First-principles data

crystal & space group & case & functional & remark & result & measured \\
\hline
Ti8Ir3Cu5 & P4mm, no. 99 & in the unit cell of Ti8Co3Cu5 & HSE06 & - & calculated band gap E_g 0.00 eV & - \\
InGa2Se3 & C2/m, no. 12 & - & optPBE-vdW & - & cell volume per atom 27.9 Å3/atom & - \\
In3GaN3Sb & P3m1, no. 156 & uniaxial strain ε = +1.5% along [0001] & GFN1-xTB (tight binding) & doubtful: this method may have relaxed the cell to another structure than the given one & cell volume per atom 17.3 Å3/atom & - \\
ordered Ti5Ta0.5Nb0.5 & C2/m, no. 12 & - & HSE06 & - & calculated band gap E_g 0.00 eV & - \\
HfZrTiO6 & P3m1, no. 156 & - & MACE-MPA-0 (machine-learned potential) & - & ΔH_f -3.34 eV per atom & - \\
Ba2Mg4GaSn3 & P-4m2, no. 115 & uniaxial strain ε = +1% along [001] & r2SCAN & - & a-axis lattice constant 4.811 Å; lattice parameter c 12.31 Å; density ρ 4.648 g/cm3; mean nearest-neighbour (NN) spacing 3.049 Å; shortest bond length from Ga to its first coordination sphere 2.886 Å; d_max from Ga to its first coordination shell 2.886 Å & - \\
beta-beryllium monoxide & - & +3% (100) biaxial strain & HSE06+BSE & - & extinction coefficient k at 193 nm 0.000 & - \\
Ga2AlAs3 & I-4m2, no. 119 & -2.4% (001) biaxial strain & GFN1-xTB (tight binding) & - & cell volume per atom 22.7 Å3/atom & - \\
Sc6IrCo5 & Cmmm, no. 65 & uniaxial strain ε = +4.5% along [001] & HSE12s & - & calculated band gap E_g 0.00 eV & - \\
TaWV2GeSi & Pm, no. 6 & - & PET-OMat-S (machine-learned potential) & - & bulk elastic modulus 199 GPa & - \\
alpha-plumbous oxide & P4/nmm, no. 129 & - & r2SCAN+rVV10 & - & cell volume per atom 19.8 Å3/atom & volume 19.83 Å³/atom (295 K, diffraction) \\
Cr3WB4 & Pc, no. 7 & +2.4% (001) biaxial strain & r2SCAN+rVV10 & - & DOS within ~0.4 eV of E_F 0.569 states/eV per atom & - \\